When Cd0.5Zn0.5S0.5Se0.5 (wurtzite, P63mc) is measured, the band gap is 2.45 eV (film, 300 K, optical transmission). Calculations on a (11-20) slab of CdZnSSe (R3m, rhombohedral) (t_film = 8.1 Å) with DFT-PBEsol yield a calculated smallest direct gap of 1.761 eV.
Experimentally, bulk InN (zincblende, F-43m) has a band gap of 0.61 eV (direct). Calculations on a (110) slab of cubic indium(III) nitride (t_film = 10.6 Å) with hybrid DFT (HSE06) yield a calculated smallest direct gap of 1.144 eV.